DFT (LDA) gives Pd3Pt2Ni3 [R3m, no. 160] (spins ferromagnetic) a calculated band gap of 0.00 eV. DFT-r2SCAN predicts that MoMnRuZn [F-43m, no. 216] has a calculated band gap of 0.00 eV. DFT-HSE06 predicts that MgCoAu2B [P4/mmm, no. 123] has a calculated band gap of 0.00 eV. DFT-PBEsol predicts that HfTaNb4B8 [C2/m, no. 12] has a calculated band gap of 0.00 eV. DFT-HSE06 predicts that IrSn2 [Fm-3m, no. 225] (+1.6% biaxial strain in the (001) plane, other dimensions held) has a calculated band gap of 0.00 eV. Experimentally, unstrained IrSn2 (Fm-3m) has a band gap of 0 eV (a metal, no gap). HISS predicts that TiMoMgC [P63mc, no. 186] (on the lattice of TiMoInC) has a calculated band gap of 0.00 eV. PBEsol+DMFT predicts that V2CO [P63/mmc] (+3.6% shear strain between [0001] and [1-100]) has a calculated band gap of 0.00 eV. DFT-HSE06 predicts that MgGeN2 [R-3m] has a calculated band gap of 3.87 eV. In experiments on MgGeN2 (Pna21), the band gap is 4.28 eV (film, optical transmittance).